Calculated properties

formula & space group & system & theory & remark & result & expt. \\
\hline
hexagonal NbSe4W & #187 & neutral W vacancy (V_W), 24-atom host supercell & rVV10 & - & mean outward shift of the defect site's first shell of neighbours 0.028 Å; largest shift of a host atom 0.094 Å & - \\
W & - & (111) film, about 7 Å thick & PBEsol & - & density of states within about 0.2 eV of the Fermi level 0.917 states/eV per atom & - \\
tetragonal NNbO & #109 & (110) surface, 9.7 Å slab & HSE06@PBE & - & calculated smallest direct gap 3.046 eV & NNbO (P21/c): band gap 2.1 eV (film) \\
rhombohedral SSe5Sn3 & #146 & two-dimensional (2D) nanosheet, 2-layer-thick film & PBE+D3(BJ) & doubtful & electron affinity 5.31 eV & - \\